Computed values

| Compound | Space group | Case | Method | Volume [Å³ per atom] | experimental value |
|---|---|---|---|---|---|
| GaAl5P6 | P3m1 | - | DFT (PBEsol) | 20.4 | - |
| ordered W0.75Mo0.25 | P2/m | under uniaxial strain of -0.75% in the [100] direction | DFT (PBEsol) | 15.6 | - |
| Pd2NiPtGe4 | Pm | - | SCAN | 15.2 | - |
| TiTaGeSi3 | C2 | at a pressure of 1.5 GPa | DFT (PBE) | 14.8 | - |
| HgH2 | P4_2/mnm | - | PBE+D4 | 15.7 | - |
| Cu3Au-type AuAg3 | - | - | WC | 16.8 | - |
| Sc2CH2 | I-4m2 | - | DFT (PBEsol) | 16.7 | - |
| B2AlP2As | P3m1 | under uniaxial strain of +1.2% in the [0001] direction | PET-MAD-S 1.6 (machine-learned potential) | 15.2 | - |
| NiFe | P-6m2 | under uniaxial strain of -0.8% in the [1-100] direction | DFT (PBEsol) | 10.7 | unstrained NiFe (P4/mmm): volume = 11.49 Å³/atom (diffraction) |
| VO2 | I4/mmm | ε_biax = +0.5% in the (100) plane | MACE-MPA-0 (machine-learned potential) | 24.5 | unstrained VO2 (P21/c): volume = 9.79 Å³/atom (diffraction) |
| KAlHf2O6 | P4/mmm | - | SevenNet-0 (machine-learned potential) | 13.4 | - |
| Si5GeN8 | Cc | - | DFT (PBEsol) | 10.9 | - |
| TaWS2Se2 | P3m1 | -0.5% biaxial strain in the (0001) plane | PBE+D3(BJ) | 19.2 | - |
| Sc2YAlO6 | R3 | - | LAK | 11.5 | - |
| InGaSSe | P3m1 | ε_biax = +3% in the (0001) plane | PBE+D3(BJ) | 26.2 | - |
| Zr2CrSi6 | C222 | ε_biax = -1.2% in the (100) plane | MACE-MPA-0 (machine-learned potential) | 14.8 | - |
| PbSnSSe | Amm2 | at a pressure of 6 GPa | DFT (PBEsol) | 22.9 | - |
| Al4PAs2Sb | Pmm2 | - | DFT (PBEsol) | 23.7 | - |
| ordered Si2.5Ge0.5Sb4 | Pm | - | PET-OMAD-S (machine-learned potential) | 31.3 | - |
| 2H-WSe2 | P6_3/mmc | ε_biax = +1.6% in the (0001) plane | PET-OMAD-S+D3(BJ) (machine-learned potential) | 19.3 | unstrained WSe2 (P63/mmc): volume = 20.15 Å³/atom (diffraction) |
| PtSi | P213 | - | DFT (PBE) | 15.2 | PtSi (Pnma): volume = 14.79 Å³/atom (diffraction) |
| Si8CGe7 | C2 | - | DFT (PBEsol) | 19.6 | - |
| ordered Si0.5Ge2.5Sb4 | Pm | - | PET-MAD-S 1.6 (machine-learned potential) | 31.6 | - |
| ordered Zr0.4Ti0.6N | C2/m | ε_biax = +0.75% in the (001) plane | PET-OMAD-S (machine-learned potential) | 10.4 | - |
| HfZrSi2O8 | C222 | - | CHGNet 0.3.0 (machine-learned potential) | 11.6 | - |
| cubic SrZrO3 | Pm-3m | - | optB88-vdW | 14.5 | SrZrO3 (Pnma): volume = 13.79 Å³/atom (diffraction) |
| SnGeSiO6 | P2 | - | DFT (PBEsol) | 17.3 | - |
| ScGaO3 | Cm | - | DFT (PBEsol) | 11.7 | - |
| W2RhCo5 | Amm2 | +3% biaxial strain in the (100) plane | DFT (PBEsol) | 12.1 | - |
| CsCl-type NiMn | - | - | DFT (PBEsol) | 11.9 | volume = 13.23 Å³/atom (diffraction) |
| Pt10Tl2AsP | Pmmm | -1.6% uniaxial strain along [100] | DFT (PBEsol) | 16.1 | - |
| rocksalt NaI | - | under uniaxial strain of -3% in the [111] direction | DFT (r2SCAN) | 33.4 | unstrained NaI (Fm-3m): volume = 33.90 Å³/atom (diffraction) |